Computed values

2H-silicon carbide, -2.25% uniaxial strain along [11-20] by rev-vdW-DF2 => atomic volume 10.3 A^3/atom [expt.: unstrained SiC (P63mc): volume 10.34 Å³/atom (diffraction)]
VMo4Si10 (space group I4/mmm), -0.8% uniaxial strain along [001] by PET-OMAD-S (machine-learned potential) => atomic volume 13.1 A^3/atom
B1 N2 Sc1 (space group C2/m) by LDA => atomic volume 8.9 A^3/atom
Ge2SeTe (space group R-3m) by PET-OMat-S (machine-learned potential) => atomic volume 24.9 A^3/atom
PtVSi (space group P63/mmc) by GGA-PBEsol => atomic volume 13.5 A^3/atom
6H-ZnS (space group P63mc), -4.5% biaxial strain in the (0001) plane by PET-OMat-S (machine-learned potential) => atomic volume 18.9 A^3/atom [expt.: unstrained ZnS (10-layer polytype, P63mc): volume 19.76 Å³/atom (diffraction)]
C1 Nb1 Pb1 Sn1 (space group R3m) by rVV10 => atomic volume 23.6 A^3/atom
Fe2 Ni3 Pt3 (space group P4mm), +1% biaxial strain in the (001) plane by GGA-PBEsol => atomic volume 12.7 A^3/atom
Pb3Si5 (space group Pmm2) by PET-OMat-S (machine-learned potential) => atomic volume 27.5 A^3/atom
cubic cadmium fluoride, +2.4% biaxial strain in the (111) plane by GGA-PBE => atomic volume 14.0 A^3/atom [expt.: unstrained CdF2 (Fm-3m): volume 13.03 Å³/atom (diffraction)]
Fe2 Ga1 N3 (space group Imm2), +1.2% biaxial strain in the (100) plane by SevenNet-0 (machine-learned potential) => atomic volume 10.5 A^3/atom
Be1 N2 Pb1 (space group P$\bar{6}$m2) by PBE+D3(BJ) => atomic volume 14.4 A^3/atom